Bi2WO6 (C2/m): theory against experiment

Volume. Calculations give 13.76 Å³/atom with DFT (PBEsol), 13.82 Å³/atom with HSE06 hybrid DFT, 13.66 Å³/atom with r2SCAN+rVV10, 14.09 Å³/atom with PET-OMat-S+D3(BJ) (machine-learned potential), 13.4 Å³/atom with HSE06+D3, 13.76 Å³/atom with PET-OMAD-S (machine-learned potential), 14.43 Å³/atom with PET-OMat-S (machine-learned potential) and 13.84 Å³/atom with r2SCAN meta-GGA. Measurements give 14.40 Å³/atom (diffraction).